Relaxed structures from a DFT study of 2H-WS2 (P63/mmc) with Sb on 1% of the S sites (3.7×10²⁰ cm⁻³); bulk layered crystal, periodic array of neutral dopants, at the undoped r2SCAN+rVV10 lattice

They can include metastable forms, forms that only their symmetry keeps from distorting, and reference structures, such as a clean host or a free molecule. Many lattices were held, and may come from another functional.

A doped cell (99 S, 1 Sb and 50 W atoms), relaxed in r2SCAN+rVV10 on the undoped crystal's lattice:
150
Lattice="0 0 12.4942 7.9262 13.7286 0 -7.9262 13.7286 0" pbc="T T T"
S -3.163 9.15 1.547
S 3.163 9.15 1.547
S -4.75 11.901 1.543
S 4.75 11.901 1.543
S -6.339 14.651 1.547
S 6.339 14.651 1.547
S -3.176 20.13 1.547
S 0 20.129 1.543
S 3.176 20.13 1.547
S -1.588 22.879 1.535
S 1.588 22.879 1.535
S 0 25.63 1.535
S 0 3.664 1.555
S -1.583 6.405 1.555
S 1.583 6.405 1.555
S 0 9.151 1.555
S -1.583 11.898 1.554
S 1.583 11.898 1.554
S -3.169 14.646 1.554
S 0 14.644 1.557
S 3.169 14.646 1.554
S -4.757 17.39 1.555
S -1.586 17.387 1.554
S 1.586 17.387 1.554
S 4.757 17.39 1.555
W 0 1.831 3.116
W -1.585 4.576 3.122
W 1.585 4.576 3.122
W -3.17 7.322 3.116
W 0 7.322 3.122
W 3.17 7.322 3.116
W -4.753 10.068 3.102
W -1.584 10.067 3.119
W 1.584 10.067 3.119
W 4.753 10.068 3.102
W -6.339 12.816 3.102
W -3.169 12.814 3.116
W 0 12.813 3.122
W 3.169 12.814 3.116
W 6.339 12.816 3.102
W -4.756 15.56 3.119
W -1.585 15.559 3.122
W 1.585 15.559 3.122
W 4.756 15.56 3.119
W -3.171 18.304 3.119
W 0 18.304 3.116
W 3.171 18.304 3.119
W -1.586 21.047 3.102
W 1.586 21.047 3.102
W 0 23.796 3.098
S 0 3.659 4.687
S -1.587 6.408 4.687
S 1.587 6.408 4.687
S -3.174 9.154 4.678
S 0 9.153 4.686
S 3.174 9.154 4.678
S -4.759 11.896 4.674
S -1.587 11.898 4.685
S 1.587 11.898 4.685
S 4.759 11.896 4.674
S -6.342 14.64 4.678
S -3.172 14.642 4.685
S 0 14.644 4.688
S 3.172 14.642 4.685
S 6.342 14.64 4.678
S -4.755 17.389 4.686
S -1.585 17.392 4.685
S 1.585 17.392 4.685
S 4.755 17.389 4.686
S -3.167 20.138 4.678
S 0 20.139 4.674
S 3.167 20.138 4.678
S -1.589 22.879 4.657
S 1.589 22.879 4.657
S 0 25.631 4.657
Sb 0 23.796 7.398
S 0 1.83 7.822
S -1.585 4.576 7.815
S 1.585 4.576 7.815
S -3.171 7.322 7.822
S 0 7.322 7.815
S 3.171 7.322 7.822
S -4.743 10.066 7.822
S -1.585 10.068 7.815
S 1.585 10.068 7.815
S 4.743 10.066 7.822
S -6.336 12.825 7.822
S -3.167 12.815 7.814
S 0 12.814 7.809
S 3.167 12.815 7.814
S 6.336 12.825 7.822
S -4.755 15.56 7.815
S -1.585 15.559 7.809
S 1.585 15.559 7.809
S 4.755 15.56 7.815
S -3.171 18.304 7.815
S 0 18.301 7.814
S 3.171 18.304 7.815
S -1.593 21.04 7.822
S 1.593 21.04 7.822
W 0 3.662 9.38
W -1.584 6.406 9.38
W 1.584 6.406 9.38
W -3.161 9.154 9.389
W 0 9.154 9.379
W 3.161 9.154 9.389
W -4.746 11.904 9.382
W -1.582 11.901 9.377
W 1.582 11.901 9.377
W 4.746 11.904 9.382
W -3.166 14.646 9.377
W 0 14.644 9.373
W 3.166 14.646 9.377
W -6.335 14.652 9.389
W 6.335 14.652 9.389
W -4.754 17.389 9.379
W -1.585 17.385 9.377
W 1.585 17.385 9.377
W 4.754 17.389 9.379
W -3.174 20.126 9.389
W 0 20.124 9.382
W 3.174 20.126 9.389
W -1.614 22.865 9.388
W 1.614 22.865 9.388
W 0 25.659 9.388
S 0 1.836 10.949
S -1.586 4.576 10.944
S 1.586 4.576 10.944
S -3.166 7.319 10.949
S 0 7.322 10.944
S 3.166 7.319 10.949
S -1.578 10.073 10.947
S 1.578 10.073 10.947
S -3.163 12.818 10.944
S 0 12.817 10.941
S 3.163 12.818 10.944
S -4.748 15.563 10.947
S -1.582 15.557 10.941
S 1.582 15.557 10.941
S 4.748 15.563 10.947
S -3.17 18.296 10.947
S 0 18.296 10.944
S 3.17 18.296 10.947
S 0 23.796 10.9
S -4.74 10.079 10.951
S 4.74 10.079 10.951
S -6.324 12.821 10.951
S 6.324 12.821 10.951
S -1.583 21.032 10.951
S 1.583 21.032 10.951
